Simulation summary

According to MEAM (force field), NiFe2Co [P-6m2] has a B_0 of 194 GPa.

According to PBE+D3(BJ), ordered CdSe0.5Te0.5 [P-4m2] has a cell volume per atom of 31.8 Å^3/atom.

At the r2SCAN meta-GGA level, WNbHf2O8 [P1] (1 + 1 superlattice) (remark: doubtful: it includes the strain energy of another functional's geometry) shows a heat of formation of -3.01 eV per atom.

At the GGA-PBEsol level, WFeSi2 [Amm2] shows an electronic density of states near the Fermi level (within about 0.4 eV) of 0.638 states/eV per atom, a spin polarisation near the Fermi level of -14.15 % and a largest atomic spin magnetic moment of 0.928 μB.

At the GGA-PBEsol level, CdZnSeTe [P-4m2] (4 + 4 superlattice) shows a calculated density of 5.733 g cm⁻³, an average nearest-neighbour interatomic distance of 2.588 Å, a lattice parameter along the a axis of 4.277 Å, a length of lattice vector c of 24.35 Å, an average distance from Cd to its 4 nearest neighbors of 2.699 Å and an average distance from Zn to its 4 nearest neighbors of 2.557 Å.

According to MACE-MPA-0 (machine-learned potential), ε-TiH2 [I4/mmm] (remark: doubtful: it relaxed to a cell whose proportions differ from the given one's by over 8%) has a cell volume per atom of 7.1 Å^3/atom. Measurements on it find a volume of 7.25 Å³/atom (diffraction).

At the r²SCAN+D3(BJ) level, a nanosheet of PbI2 (lead iodide) (two layers, parallel, I over Pb) shows a lattice parameter along the a axis of 4.581 Å, an average nearest-neighbour interatomic distance of 3.244 Å, a thickness t measured between outermost atomic centres of 10.91 Å and a center-to-center interlayer distance of 7.149 Å.

At the GGA-PBEsol level, GaAlPAs [Pmm2] (3 + 3 superlattice) shows a calculated density of 3.912 g cm⁻³, an average nearest-neighbour interatomic distance of 2.394 Å, a lattice parameter along the a axis of 3.933 Å, a unit-cell edge length b of 3.934 Å, a length of lattice vector c of 16.68 Å and an average distance from Ga to its 4 nearest neighbors of 2.406 Å.

At the PET-OMat-S (machine-learned potential) level, a nanosheet of GeBi2SeTe3 (remark: doubtful: it includes the strain energy of another functional's geometry) shows a heat of formation of -0.21 eV per atom.

According to EAM (force field), FeCoPt3PdNi2 [Pmm2] (1 + 1 superlattice) has a cell volume per atom of 12.8 Å^3/atom.

At the r2SCAN meta-GGA level, K2SeBr3Cl3 [R3m] (1 + 1 superlattice) (remark: doubtful) shows an electron effective mass of 0.45 m₀.

At the GFN1-xTB (tight binding) level, GaInAlP3 [Pc] (2 + 2 superlattice) shows a Hill shear modulus of 32.85 GPa and a Young's modulus (Voigt–Reuss–Hill average) of 85.39 GPa.

At the optB88-vdW level, NiAs-type NiBi [P63/mmc] shows an electronic density of states near the Fermi level (within about 0.4 eV) of 0.645 states/eV per atom.

According to r2SCAN meta-GGA, NbMoS4 [P-6m2] (remark: doubtful) has an electronic density of states near the Fermi level (within about 0.4 eV) of 0.349 states/eV per atom.

At the Stillinger-Weber (force field) level, Zn4SeSTe2 [P3m1] (1 + 1 superlattice) shows a c44 of 28.20 GPa.

According to PBEsol+D3(BJ), a sheet of LaLuGeI2 (two layers, parallel, I over I) (remark: doubtful) has an EA of 4.37 eV.